DFT results

GGA-PBEsol run on zinc telluride (F-43m, cubic), Sc_Zn, sublattice concentration 1/16 (remark: doubtful: the moment doesn't fit the electron count, so bands are partly filled on this k-mesh) finished: total spin magnetic moment of the cell = 0.750 Bohr magnetons, maximum spin magnetic moment on a single atom = 0.413 Bohr magnetons
MACE-MPA-0 (machine-learned potential) run on NiAl12 (Im-3, cubic) finished: lowest optical-branch frequency at the BZ center (negative for an imaginary mode) = 105.3 cm^-1
HSE run on BaMg2Au2 (I4/mmm) finished: mean density of states in a window of roughly ±0.4 eV centred on E_F = 0.436 states/eV per atom
HISS run on Mo4GaGeC2 (11-20) surface (P-6m2, hexagonal), t_film = 6.2 Å finished: vacuum work function = 4.09 eV
HSE run on Hf2CSn (R-3m, rhombohedral), V_C^{×}, supercell size: 28 atoms, reference: pure elements (remark: doubtful: it includes the strain energy of another functional's geometry) finished: ΔE_f = 3.26 eV
r²SCAN run on Mg3SnSe4 (I-42m, tetragonal) (remark: doubtful) finished: electron effective mass m* = 0.58 m₀
PET-OMat-S (machine-learned potential) run on NbVSn2S6Se2 (Cm, monoclinic) finished: formation energy per atom = -0.57 eV/atom
HSE run on ScTi4In5 (110) surface (P4/mmm, tetragonal), t_film = 8.5 Å finished: vacuum work function = 3.94 eV
GGA-PBEsol run on L21 MnFe2Si, Sn_Mn, sublattice concentration 1/8 finished: unit cell dimension a = 5.562 Å, mean dopant-site bond length (CN = 8) = 2.476 Å, per-atom volume change ΔV/V_0 = 2.318 %
HSE run on Zr2Ti3NbN6 (Pmm2, orthorhombic), V_Zr^{×} (site 2 of 2), 48-site supercell finished: mean density of states in a window of roughly ±0.4 eV centred on E_F = 0.312 states/eV per atom
mBEEF run on SrTiF5 (C2/c), neutral F interstitial, 28-atom cell finished: total spin magnetic moment of the cell = 3 Bohr magnetons, maximum spin magnetic moment on a single atom = 0.908 Bohr magnetons
HISS run on chalcostibite copper antimony disulfide finished: calculated largest eigenvalue gap in the neighborhood of the Fermi level = 1.919 eV, calculated energy separation between the highest filled and lowest empty states = 1.919 eV; vs measured: optical gap = 1.4 eV (taken as an indirect edge, at an unstated temperature, by diffuse reflectance, on a powder)